In4GaScN6 [Cm]
functional: r2SCAN
hole mass (harmonic mean over directions): 0.470 m_e

In2Ga2S3Se [No. 156]
functional: PBE+D3(BJ)
hole mass (harmonic mean over directions): 0.404 m_e

4H-Ag [No. 194], shear strain of +4.5% between the [0001] and [11-20] directions
functional: rSCAN
mean Fermi velocity: 13.83 10⁵ m/s

Zn4GeSi3N8 [No. 81], (110) plane strained biaxially by -0.8%
functional: LDA
remark: doubtful
hole mass (harmonic mean over directions): 0.744 m_e

MoSeTe [No. 160]
functional: PBE+D3(BJ)
mean electron effective mass: 0.49 electron masses

Hf3ZrSe8 (hafnium zirconium selenide) [No. 12]
functional: PBE
computed band gap: 0.47 eV

In5S5Cl [No. 11], (001) plane strained biaxially by +0.75%
functional: PBE
energy relative to the unstrained cell: 0.428 meV/atom
mean in-plane stress, positive in tension: 0.401 GPa

ZnSiN2 [P3m1]
functional: PET-OMat-S (machine-learned potential)
remark: without LO-TO splitting
highest zone-center phonon frequency: 979 cm⁻¹

Cd2MgS2Se [No. 44]
functional: PBE
computed smallest direct gap: 1.607 eV

Zn2SeTe [P3m1]
functional: r2SCAN
lowest optical phonon at the zone centre (negative if imaginary): 47.45 cm⁻¹

WTe2 (tungsten telluride), sheet, uniaxial ε = -1.5% along the shortest lattice translation
functional: PBEsol
mean distance to the nearest neighbour: 2.706 Å
height between the outermost atoms: 3.645 Å
shortest distance from W to its first shell of neighbours: 2.706 Å
longest distance from W to its first shell of neighbours: 2.716 Å
transverse strain in the plane: 0.213 %

TiSnS4 (titanium tin sulfide), sheet, under an in-plane biaxial strain of -1.2%
functional: PBE
density of states within about 0.2 eV of the Fermi level: 0.128 states/eV per atom
energy relative to the unstrained cell: 3.151 meV/atom
mean in-plane stress, positive in tension: -1.034 N/m

PtAu2CoSi4 (platinum gold cobalt silicide) [No. 6]
functional: PBE
density of states within about 0.2 eV of the Fermi level: 0.364 states/eV per atom

InGa7P5As3 [No. 8], +1% uniaxial deformation along [010]
functional: PBE
lattice constant a: 26.15 Å
lattice constant b: 4.035 Å
lattice constant c: 6.905 Å
density: 4.494 g/cm³
mean distance to the nearest neighbour: 2.414 Å
shortest distance from As to its first shell of neighbours: 2.476 Å

Fe2Pt3Co3 [P4mm]
functional: PBEsol
density of states within about 0.2 eV of the Fermi level: 0.831 states/eV per atom
spin polarisation near the Fermi level: -35.82 %
largest spin moment on one atom: 2.900 μB

KLaTi2O6 (potassium lanthanum titanium oxide) [No. 225]
functional: LDA
formation energy: -3.38 eV per atom

Th3Cd5 [Cmcm]
functional: r2SCAN+SOC
density of states within about 0.4 eV of the Fermi level: 0.861 states/eV per atom

BaSrH4 (barium strontium hydride) [No. 123]
functional: PBEsol
elastic constant C13: 21.05 GPa
elastic constant C33: 63.28 GPa
elastic constant C44: 22.11 GPa
Poisson's ratio (Hill average): 0.242
longitudinal speed of sound in a polycrystal: 4.232 km/s
transverse speed of sound in a polycrystal: 2.470 km/s

Fe2CoNi2 [I4mm]
functional: PET-OMat-S (machine-learned potential)
volume: 11.4 Å³ per atom

orthorhombic AgF2, -3% uniaxial deformation along [100]
functional: r2SCAN+D3(BJ)
remark: doubtful
lattice constant c: 5.655 Å
mean transverse strain: 1.300 %
observed: AgF2 (Pbca): a = 5.101, b = 5.568, c = 5.831 Å (diffraction, on the paper's own axes)

MgZnO2 [P3m1]
functional: rigid-ion Morse (force field)
energy relative to the P-6m2 structure: 26.29 meV/atom

HfZrTaN3 (hafnium zirconium tantalum nitride) [No. 164]
functional: PBEsol
volume: 11.2 Å³ per atom

AgSO3 [No. 11]
functional: MACE-MPA-0+D3(BJ) (machine-learned potential)
shear modulus (Hill average): 16.57 GPa
Young's modulus (Hill average): 44.60 GPa
Poisson's ratio (Hill average): 0.346

Ag2ZnSnO4 (silver zinc tin oxide) [No. 164]
functional: MACE-MPA-0 (machine-learned potential)
remark: without LO-TO splitting
highest zone-center phonon frequency: 537 cm⁻¹